Crystal & Symmetry & System & Functional & Remark & Result & measured \\
\hline
NaO3V & Cc, no. 9 & - & DD-r2SCANH & - & computed band gap 3.90 eV & NaO3V (C2/c): band gap = 3.1 eV (powder, 295 K, diffuse reflectance) \\
Sn4Tl & R-3m, no. 166 & - & r²SCAN & with spin-orbit coupling & energy above competing phases 107 meV/atom & - \\
As4BrPrSr2Y2 & R-3m, no. 166 & - & r2SCAN+rVV10 & - & energy of formation -1.80 eV per atom & - \\
Rb4Pt & Cmcm & - & r2SCAN+rVV10 & - & bulk modulus 5 GPa & - \\
CuBe & Pm-3m & (110) surface & PBEsol & - & surface energy 2.03 J/m² & - \\
Cu2O3Zn & I-4m2, no. 119 & - & r2SCAN+U & - & energy of formation -1.08 eV per atom & - \\
MgBe2N2 & P-3m1 & temperature: 300, grain: 20, mass of: Mg, mass: 11.5 & Boltzmann equation in the hybrid HSE06, with Mg's mass set to 11.5 & - & mean lattice thermal conductivity at 300 K by the Boltzmann equation in HSE06, with one element's mass changed 61.56 W/(m K); lattice thermal conductivity in its best direction at 300 K by the Boltzmann equation in HSE06, with one element's mass changed 71.96 W/(m K); lattice thermal conductivity in its worst direction at 300 K by the Boltzmann equation in HSE06, with one element's mass changed 40.77 W/(m K); ratio of the best direction's lattice thermal conductivity to the worst's at 300 K by the Boltzmann equation in HSE06, with one element's mass changed 1.76; mean lattice thermal conductivity with one isotope of each element at 300 K by the Boltzmann equation in HSE06, with one element's mass changed 66.78 W/(m K); mean width of the phonons, as a share of their frequency, at 300 K by the Boltzmann equation in HSE06, with one element's mass changed 0.45 % & - \\
CuO2Pt & Pmna, no. 53 & temperature: 300 & r2SCAN+U & without scattering by spins & lattice thermal conductivity in its best direction at 300 K by the Boltzmann equation in r2SCAN+U 57.71 W/(m K); mean lattice thermal conductivity with one isotope of each element at 300 K by the Boltzmann equation in r2SCAN+U 53.12 W/(m K); lattice thermal conductivity along a at 300 K by the Boltzmann equation in r2SCAN+U 57.71 W/(m K); lattice thermal conductivity along b at 300 K by the Boltzmann equation in r2SCAN+U 42.42 W/(m K); lattice thermal conductivity along c at 300 K by the Boltzmann equation in r2SCAN+U 55.72 W/(m K) & - \\